First-principles data

HSE06+D3 run on CsKTe (P4/nmm) finished: total magnetic moment per atom = 0.00 μB/atom
r2SCAN meta-GGA run on Ti3ZnB4 (Pmmm) finished: minimum over directions of the phonon-limited resistivity ρ at 300 K (r2SCAN, with SOC correction if any) = 12.41 μΩ·cm
r2SCAN meta-GGA run on CsAu2In2 (I4/mmm) finished: K0 = 40 GPa
r2SCAN meta-GGA run on YMg4Pd (Pmma), (100)-oriented surface finished: surface energy = 0.98 J/m2
r²SCANh run on strontium azide (Fddd) finished: calculated minimum direct band gap = 4.92 eV, calculated band gap in the presence of spin-orbit coupling = 4.88 eV, mass per unit volume = 2.74 g cm⁻³, E_hull (compound itself excluded from the hull) = 82 meV per atom [experiment: density 2.73 g/cm³]
Boltzmann equation in r²SCAN run on coesite (silica) finished: relative coherence contribution to the lattice thermal conductivity at 300 K (BTE, r2SCAN) = 7.00 %, κL,max/κL,min at 300 K (r2SCAN, BTE) = 1.67, worst-direction phonon thermal conductivity kph at 300 K (Boltzmann transport, r2SCAN) = 6.96 W/mK, mean relative phonon linewidth at 300 K (r2SCAN) = 1.2 %, r2SCAN direction-averaged lattice thermal conductivity κL at 300 K = 9.04 W/mK [experiment: SiO2 (amorphous, fused quartz glass): thermal conductivity 1.4 W/(m K)]
r2SCAN meta-GGA run on BaTiOF4 (Pbcm) finished: mean atomic volume = 14.0 A^3/atom [experiment: volume 14.02 Å³/atom (diffraction)]
r2SCAN meta-GGA run on Ga5As3Se3 (Cm) finished: formation energy = -0.55 eV atom⁻¹